compound & symmetry & system & theory & remark & calculated band gap [eV] & observed \\
\hline
ScPb2BiO6 & P4/mmm & - & PBE0 & - & 1.68 & - \\
SnSSe & - & 2D sheet, under an in-plane biaxial strain of +2% & DFT-PBE & - & 1.01 & - \\
LaScO$_{3}$ & P3m1 & at 6 GPa & GW (G0W0@PBE) & doubtful: the step to a band edge, which was taken from another method's bands, may not hold here & 5.47 & LaScO3 (Pnma) at ambient pressure: band gap = 6.0 eV (onset of optical conductivity) \\
wurtzite MgO & P6$_{3}$mc & +0.8% uniaxial deformation along [11-20] & HSE06@PBE & - & 5.02 & unstrained MgO (cubic, Fm-3m): band gap = 7.5 eV \\
GaAl3N4 & P3m1 & -0.8% uniaxial strain along [0001] & DFT-r2SCAN & - & 3.98 & Al0.75Ga0.25N (alloy, wurtzite, P63mc): band gap = 5.25 eV (film, 300 K, deep-UV photoluminescence) \\
MgCd$_{2}$ZnS$_{4}$ & P3m1 & - & GLLB-SC & - & 2.93 & - \\
GeS$_{2}$ & I-42d & - & HSE06@PBE & - & 3.59 & GeS2 (phase not stated): band gap = 3.4 eV \\
Sn$_{3}$Si$_{4}$Ge$_{7}$ & R3m & (0001) biaxial strain, ε = -0.8% & DFT (LDA) & - & 0.00 & - \\
MgZn3O4 & Pm & - & GW (G0W0@PBE) & - & 2.42 & MgZn3O4 (alloy, P63mc): band gap = 3.83 eV (film, optical absorption) \\
GeHf3O8 & Immm & - & DFT (LDA) & - & 2.24 & - \\
Sn$_{2}$SSe & R-3m & ordered, space group R-3m, 12% unlike pairs & DFT-PBEsol & - & 0.00 & - \\
Ru$_{2}$IrNiSi$_{8}$ & P2/m & under biaxial strain of +1% in the (001) plane, other dimensions fixed & DFT-PBEsol & - & 0.00 & - \\
TiO$_{2}$ & P3$_{2}$21 & - & DFT-HSE06 & - & 5.05 & TiO2 (phase not stated): band gap = 3.0 eV (bulk) \\
WS$_{2}$ & P4$_{2}$/mnm & lattice parameters set to SnS$_{2}$ values & DFT-PBEsol & - & 0.00 & unstrained WS2 (P63/mmc): band gap = 1.35 eV (indirect) \\
Cs$_{2}$SnBr$_{3}$I$_{3}$ & Fmm2 & (100) biaxial strain, ε = -2.4% & DFT-PBE & - & 0.58 & unstrained Cs2SnBr3I3 (cubic, Fm-3m): band gap = 1.43 eV \\
Hf$_{3}$Zr$_{3}$N$_{4}$ & C2/m & -1.5% uniaxial deformation along [001] & DFT-PBE & - & 0.00 & - \\
CuGaO$_{2}$ & R3m & at 1.5 GPa & PBE+D3 & - & 0.00 & CuGaO2 (delafossite) at ambient pressure: optical gap = 3.6 eV (direct absorption edge) \\
B8 MgTe & - & - & GW (G0W0@PBE) & - & 1.61 & MgTe (F-43m): band gap = 3.67 eV (2 K) \\
Co$_{3}$CdN & Pm-3m & moments aligned ferromagnetically & DFT-PBEsol & - & 0.00 & - \\
Ta$_{3}$VO$_{10}$ & Pm & at 3 GPa & LAK & - & 1.58 & - \\
IrNiGeSi & Pmn2$_{1}$ & lattice parameters set to IrPtGeSi values & DFT-r2SCAN & - & 0.00 & - \\
Nb$_{8}$C$_{3}$N$_{5}$ & Pmmm & (001) biaxial strain, ε = +1.5% & DFT-PBE & - & 0.00 & - \\
BaCoFeAs$_{2}$ & I-4m2 & (001) biaxial strain, ε = +1% & PBE+SOC & - & 0.00 & - \\
Ti$_{5}$SiN$_{8}$ & F-43m & under biaxial strain of +2% in the (001) plane, other dimensions fixed & DFT-PBEsol & - & 0.32 & - \\
cubic SrTiO3 & Pm-3m & +1.5% biaxial strain in the (111) plane, other dimensions held & DFT-r2SCAN & - & 2.19 & unstrained SrTiO3 (perovskite, Pm-3m): band gap = 3.3 eV \\
HfSiC2 & P63mc & +1.5% biaxial strain in the (10-10) plane, other dimensions held & PBE+SOC & - & 1.00 & - \\
Cd2SSe & Cm & Cm order with 44% unlike pairs & DFT-PBEsol & - & 0.58 & - \\
Ag$_{6}$BiSbSe$_{6}$ & R3 & - & HSE06@PBE & - & 1.40 & - \\
MgCd2S3 & P63mc & +2% biaxial strain in the (10-10) plane & DFT-PBE & - & 1.43 & - \\
CdHgTe$_{2}$ & P-4m2 & (100) biaxial strain, ε = -1% & DFT-r2SCAN & - & 0.33 & - \\
BaPbZr2O6 & Cm & - & DFT-r2SCAN & - & 3.95 & - \\
GaAlBi$_{2}$ & P3m1 & - & SCAN & - & 0.00 & - \\